Debye temperature: theory against experiment

### B2 ZrCo
| source | value | notes |
|---|---|---|
| r²SCAN | 390 K | calculated |
| experiment | 347 K | polycrystal, from elastic constants, from ultrasonic elastic moduli at 3 K |

### orthorhombic ReO2
| source | value | notes |
|---|---|---|
| r²SCAN | 576 K | calculated |
| experiment | 560 K | by low-temperature heat capacity, on a single crystal |

### hexagonal GeSb4Te7 (P-3m1)
| source | value | notes |
|---|---|---|
| r²SCAN+rVV10 | 197 K | calculated |
| experiment | 187.5 K | trigonal layered 147 phase, single crystal, calorimetric, heat capacity |

### rock-salt SnTe (Fm-3m)
| source | value | notes |
|---|---|---|
| PBEsol | 227.7 K | calculated |
| PBE | 216.5 K | calculated |
| MACE-MPA-0 (machine-learned potential) | 188.7 K | calculated |
| PW91 | 216.8 K | calculated |
| r²SCAN | 227.6 K | calculated |
| r²SCAN+SOC | 224.9 K | calculated |
| WC | 230.2 K | calculated |
| LDA | 234 K | calculated |
| experiment | 175 K | cubic NaCl, calorimetric, 3-D Debye fit to heat capacity, 50 K to room temperature |
| experiment | 132 K | cubic |
| experiment | 150 K | rock salt, 300 K |